With HSE, we obtain for Ba3Pt2AuAs3 (R32) a bulk modulus K of 67 GPa.
When CdTe (wurtzite, P63mc) is measured, the band gap is 1.53 eV (nanostructure, micro-photoluminescence). Calculations on wurtzite CdTe (P63mc) (+1.5% shear strain between [11-20] and [1-100]) with HSE yield a theoretical bandgap energy of 1.51 eV.